First-principles data

Calculations on the (010) surface of Li2ScBiS4 in C2/m (9.5 Å film) with PET-OMat-S+D3(BJ) (machine-learned potential) yield a surface energy σ of 0.96 J/m2.
With PBEsol, we obtain for the (010) surface plane of Fe5Co in Cmmm (17.9 Å thick film) a total magnetic moment per atom of 2.32 μB/atom.
With AM05, we obtain for lead ferrotantalate in P4/mmm (remark: not the ground state) a total magnetic moment per atom of 0.37 μB/atom.
Calculations on the (001) surface of CaBi2 in Cmcm (6.8 Å film) with r²SCAN+D3(BJ) yield a workfunction of 3.98 eV.
With PET-MAD-S 1.6 (machine-learned potential), we obtain for the (11-20) surface plane of Ga2Al3As5 in R3m (8.1 Å thick film) a surface energy σ of 0.78 J/m2.
With MACE-MPA-0 (machine-learned potential), we obtain for Cr2MoSi in Ama2 an E_form of -0.25 eV per atom.
With PBEsol, we obtain for a (0001) slab of RbSn3 (around 8 Å in thickness) a density of states within about 0.2 eV of the Fermi energy of 0.402 states/eV per atom.
With LDA, we obtain for a sheet of WSSe in Cm (1 layer) a calculated energy gap of 1.68 eV. When WSSe (P3m1) is measured, the optical gap is 1.9 eV (film, 1 layer, 0 K, photoluminescence).
Calculations on the (100) surface of WRuN in P4/nmm (5.6 Å film) with PET-OMat-S (machine-learned potential) yield a surface energy σ of 2.37 J/m2.
Calculations on InAlS3 in Cm with PBE+D3(BJ) yield an atomic volume of 20.6 Å³ per atom.
With HSE03, we obtain for the (11-20) surface of InBNP in P3m1 (6.8 Å film) an IP of 5.13 eV.
With PET-OMat-S (machine-learned potential), we obtain for Al_Ga in gallium monoarsenide in P3m1 (1 in every 18 substituted) a substitution energy E_sub of -0.29 eV.
Calculations on the (100) surface plane of diantimony tritelluride in Immm (8.6 Å thick film) with PBEsol (remark: doubtful: the cells may differ in a second way, such as a distortion that only some of them made, so their differences needn't come from the stated change) yield a surface energy σ of 0.25 J/m2.
With LDA, we obtain for a sheet of WMoSe4 in C2/m (1 layer) an E_vac − E_CBM of 4.19 eV.
With PET-OMat-S (machine-learned potential), we obtain for V_Cd^0 in spinel cadmium indium oxide (relative to the pure elements, supercell of 28 atoms) a defect formation energy of 5.44 eV.
With AM05, we obtain for TiSnSi8C10 in Pm (remark: doubtful: it includes the strain energy of another functional's geometry) an alloy formation enthalpy from the R3m parent compounds SnSi4C5 and TiSi4C5 of -12.27 meV per atom.
With PBE, we obtain for the (110) surface plane of chalcopyrite zinc germanium diarsenide (7.9 Å thick film) an E_vac − E_CBM of 4.51 eV. In the lab, ZnGeAs2 (chalcopyrite, I-42d) shows an electron affinity of 4.2 eV.
With PET-OMAD-S (machine-learned potential), we obtain for Hg_i^0 in CdHgTe2 in P-4m2 (relative to the pure elements, supercell of 32 atoms) a defect formation energy of 1.20 eV.
Calculations on MnFeNi in I4mm with MEAM (force field) (remark: not the ground state) yield a G_VRH of 54.01 GPa, a Hill Young's modulus EH of 145.8 GPa, a c11 of 263.8 GPa, a c12 of 83.84 GPa, a c13 of 136.6 GPa and a c33 of 211.0 GPa. As measured, MnFeNi (alloy, Fm-3m) has a shear modulus of 76.1 GPa (293 K).
With r²SCAN+SOC, we obtain for V_W^0 (site 2 of 2) in NbW2MoS8 in Pmm2 (relative to the pure elements, supercell of 24 atoms) (remark: doubtful: it includes the strain energy of another functional's geometry) a defect formation energy of 6.64 eV.
Calculations on the (11-20) surface plane of AlB2-type titanium diboride (6.0 Å thick film) with r2SCAN yield a density of states within about 0.2 eV of the Fermi energy of 0.403 states/eV per atom.
With LDA, we obtain for the (11-20) surface plane of AISe in P3m1 (4.3 Å thick film) a surface energy σ of 0.30 J/m2.
Calculations on PdNiGeSi in Pmm2 with SevenNet-0 (machine-learned potential) yield a c44 of 17.28 GPa, a Poisson's ratio (Voigt–Reuss–Hill average) of 0.440, a polycrystalline P-wave velocity of 4.684 km s⁻¹, a transverse sound velocity vt of the polycrystalline aggregate of 1.534 km s⁻¹ and an elastic-constant Debye temperature TD of 216.3 K.
With r²SCAN+rVV10, we obtain for a sheet of Hf2ZrS6 in R-3 (1 layer) an E_vac − E_CBM of 5.20 eV.
Calculations on HInO2 in Pmn2_1 with PBEsol yield a calculated width of the largest electronic gap close to EF of 1.682 eV and a calculated HOMO-LUMO gap of 1.682 eV. Experimentally, HInO2 (Pmn21) has an optical gap of 3.7 eV (at an unstated temperature, by diffuse reflectance, on a powder).
With HSE06@PBE, we obtain for a 2D form of Ga2SeS in R3m (2-layer-thick film) a calculated Eg (direct) of 2.370 eV.
With rev-vdW-DF2, we obtain for a sheet of alpha-SnSe in Pnma (4 layers) a mean nearest-neighbor separation of 2.762 angstrom, a thickness t measured between outermost atomic centres of 20.41 angstrom and an avg. interlayer spacing of 5.828 angstrom.
Calculations on P_i^0 in gallium monophosphide in R-3m (28-site supercell, μ_Ga at the Ga-rich limit) with LDA yield a defect formation energy of 3.45 eV.
With PBE, we obtain for Cu substituting for Pt (11-fold site) in NbPt2Al3 in Pmc21 (1 in 8) an a-axis length of 4.096 angstrom, a cell parameter along the b axis of 8.334 angstrom, a c lattice constant of 5.504 angstrom, a ⟨dNN⟩ (dopant site, 11-fold coordination) of 2.743 angstrom and a change in cell volume per atom of -0.406 %.
Calculations on a 2D form of Ge2SSe with rev-vdW-DF2 yield an IP of 4.56 eV.
With PET-OMat-S (machine-learned potential), we obtain for I_S (site 1 of 3) in TaMoS3Se in P3m1 (1 in every 12 substituted) (remark: doubtful: it includes the strain energy of another functional's geometry) a substitution energy E_sub of 0.61 eV.
Calculations on CSi2 in Imma with PET-OMat-S (machine-learned potential) yield an atomic volume of 12.5 Å³ per atom.